First-principles data

ordered Ba0.5Ca0.5SbN (P-4m2, #115) by r²SCAN+SOC => ΔEf -0.37 eV atom⁻¹
Ba2AuAs (Fm-3m, #225) by RPA@r²SCAN => ΔEf -1.10 eV atom⁻¹
ordered BaGa2Se1.5S0.5Te2 (Pm, #6) by PBEsol+D3(BJ) (remark: doubtful: it includes the strain energy of another functional's geometry) => ΔEf -0.87 eV atom⁻¹
InYAl (P6_3/mmc, #194) by MACE-MPA-0 (machine-learned potential) => ΔEf -0.43 eV atom⁻¹
SiO2 (I-4) by HSE06 => ΔEf -2.93 eV atom⁻¹ [experiment: SiO2 (phase not stated): formation enthalpy = -217.7 kcal/mol (298 K, crystalline)]
MoNb2S6 (R-3, #148) by optB88-vdW (remark: doubtful: it includes the strain energy of another functional's geometry) => ΔEf -1.08 eV atom⁻¹
GeSb3 (R-3m, #166) by MACE-MPA-0 (machine-learned potential) => ΔEf 0.08 eV atom⁻¹
ordered Hf0.5Zr0.25Ti0.25N (P3m1, #156) by PET-OMAD-S (machine-learned potential) => ΔEf -1.88 eV atom⁻¹
AgNi2Sn (P4/mmm, #123) by PBEsol => ΔEf -0.05 eV atom⁻¹
Mg3Zn4O7 (R3m, #160) by AM05 (remark: doubtful: it includes the strain energy of another functional's geometry) => ΔEf -2.01 eV atom⁻¹
Mo4Al3 (P6/mmm, #191) by PBEsol => ΔEf -0.12 eV atom⁻¹
barium aluminum niobate (Fm-3m, #225) by LDA (remark: doubtful: it includes the strain energy of another functional's geometry) => ΔEf -3.35 eV atom⁻¹
Ca3PIBr2 (P4/mmm, #123) by PBEsol => ΔEf -1.77 eV atom⁻¹
ordered Li2S0.5Se0.5 (R-3m, #166) by PET-OMAD-S+D3(BJ) (machine-learned potential) => ΔEf -1.38 eV atom⁻¹
ordered In0.25Ga0.75Sb0.75As0.25 (P3m1, #156) by BEEF-vdW => ΔEf -0.14 eV atom⁻¹
YMgLa2 (Fm-3m) by MS-PBEl => ΔEf 0.02 eV atom⁻¹
KZnAs (P6_3/mmc, #194) by HSE06 => ΔEf -0.56 eV atom⁻¹
Zn4TaNbN6 (Cm) by PET-OMat-S (machine-learned potential) => ΔEf -0.51 eV atom⁻¹
BeMgZn2Te4 (P-42m, #111) by r²SCAN+SOC => ΔEf -0.62 eV atom⁻¹
In2GeBi2 (C2/m, #12) by BLYP (remark: doubtful: it includes the strain energy of another functional's geometry) => ΔEf 0.27 eV atom⁻¹
silicon diselenide (I-42d, #122) by SCAN (remark: doubtful: it includes the strain energy of another functional's geometry) => ΔEf -0.48 eV atom⁻¹ [experiment: SiSe2 (Ibam): formation enthalpy = -180 kJ/mol (298 K, thermochemical tables)]
ordered Mo0.75W0.25S3 (P1, #1) by HSE06 (remark: doubtful: it relaxed to a cell whose proportions differ from the given one's by over 8%) => ΔEf -0.39 eV atom⁻¹
CsAlSbH (R3m, #160) by r²SCAN+D3(BJ) (remark: doubtful: it includes the strain energy of another functional's geometry) => ΔEf -0.46 eV atom⁻¹
LaAuGa2Al4 (P4/mmm, #123) by r²SCAN+SOC => ΔEf -0.56 eV atom⁻¹